Simulation summary

Formula, Symmetry, Case, Theory, Remark, Volume per atom [Å3/atom], observed
MnCoB2, Pmc21, at 6 GPa, r2SCAN meta-GGA, -, 7.8, -
Ca₄As₂ClI, R3m, "R3m configuration, 20% heteroatomic pairs", DFT (PBEsol), -, 28.1, -
CuGaTi₂O₆, R3, -1.2% isotropic strain within the (10-10) plane, MACE-MPA-0 (machine-learned potential), -, 10.4, -
NiCu6, C2/m, +0.75% uniaxial strain along [010], SevenNet-l3i5 (machine-learned potential), -, 11.7, -
BaAs₂O₆, C2/c, under uniaxial strain of +0.75% in the [001] direction, r2SCAN meta-GGA, -, 14.3, -
NpPd₂Si₂, I4/mmm, -, r2SCAN meta-GGA, -, 17.3, -
Ag₅Sn₂, P4/mmm, -, r2SCAN meta-GGA, doubtful: it relaxed to a cell whose proportions differ from the given one's by over 8%, 20.5, -
Ag₂HgSnSe₃Te, Cm, -, DFT-LDA, -, 28.0, -
PtCu6In, P-6m2, at 7.5 GPa, r2SCAN meta-GGA, -, 12.6, -
C18H10Cl2O2S2, P-1, at 3 GPa, rVV10, -, 9.7, "C18H10Cl2O2S2 (P-1) at ambient pressure: volume 11.20 Å³/atom (130 K, diffraction)"
NaUO₃, Pm-3m, -, DFT (PBEsol), -, 15.4, NaUO3 (Pnma): volume 14.14 Å³/atom (diffraction)
eta-AuSn₄, Ccce, -, DFT-LDA, -, 24.6, AuSn4 (Aea2): volume 24.84 Å³/atom (diffraction)
MnCo2Al, Fm-3m, +1.6% biaxial strain in the (110) plane, MACE-MPA-0 (machine-learned potential), -, 12.0, -
InAl₃N₃Sb, Cm, -, PET-OMat-S (machine-learned potential), -, 16.0, -
RhGa₂Al₆, P-62m, -, MACE-MPA-0 (machine-learned potential), -, 16.3, -
LiSb₃O₄Br₂, Amm2, -2% isotropic strain within the (100) plane, r2SCAN+D4+SOC, -, 16.7, -
Ti₃Ag₃Ir₂, R-3m, -, SevenNet-l3i5 (machine-learned potential), -, 16.2, -
Nb3Ru4Al, R-3m, -, PET-MAD-S 1.6 (machine-learned potential), -, 15.4, -
Si, Pm-3m, +2.25% isotropic strain within the (001) plane, AM05, "doubtful: the k-mesh, or the interpolation on it, may be too coarse", 16.4, "unstrained Si (Fd-3m): volume 20.02 Å³/atom (298 K, diffraction)"
SrMoNO2, P4/mmm, -, SOGGA, -, 12.2, -
Bi₂S₂Se, R-3m, -, vdW-DF3-opt2, -, 26.8, -
C4H8I4Sn, P-421c, at 3 GPa, optPBE-vdW, -, 16.5, "C4H8I4Sn (P-421c) at ambient pressure: volume 19.25 Å³/atom (298 K, diffraction)"
Ag₁₃In₃, Amm2, under uniaxial strain of -1% in the [100] direction, DFT (PBEsol), -, 17.5, -
Cs₂CdF₄, I4/mmm, -, DFT (PBEsol), -, 20.8, -